First-principles data

As measured, SiO2 (P42/mnm) has an optical gap of 8.75 eV (single crystal, 290 K, optical absorption threshold). We ran DD-r2SCANH on moganite (silica) and found that its calculated E$_{g}$^dir is 10.54 eV.
When Hf2CN4 in P-3m1 is calculated with r2SCAN meta-GGA, the calculated E$_{g}$^dir is 3.081 eV.
When GaSH in Amm2 (on the lattice of GaSF) is calculated with HSE06+D3, the calculated E$_{g}$^dir is 4.098 eV.
We ran GW (G₀W₀@r2SCAN) on germanium carbide (GeC) in P3m1 (P = 4 GPa) and found that its calculated E$_{g}$^dir is 4.232 eV.
We ran TASK on Zn$_{4}$MgS$_{4}$Te in I$\bar{4}$m2 and found that its calculated E$_{g}$^dir is 2.833 eV.
When HfAl$_{2}$BaO$_{6}$ in I$\bar{4}$2m is calculated with HSE06@PBE, the calculated E$_{g}$^dir is 5.145 eV.
When CdAu$_{2}$SiS$_{2}$Se$_{2}$ in C2 is calculated with DD-PBE0, the calculated E$_{g}$^dir is 1.510 eV.
We ran HSE06 hybrid DFT on Mg$_{4}$ZnS$_{2}$Se$_{3}$ in I$\bar{4}$m2 and found that its calculated E$_{g}$^dir is 3.626 eV.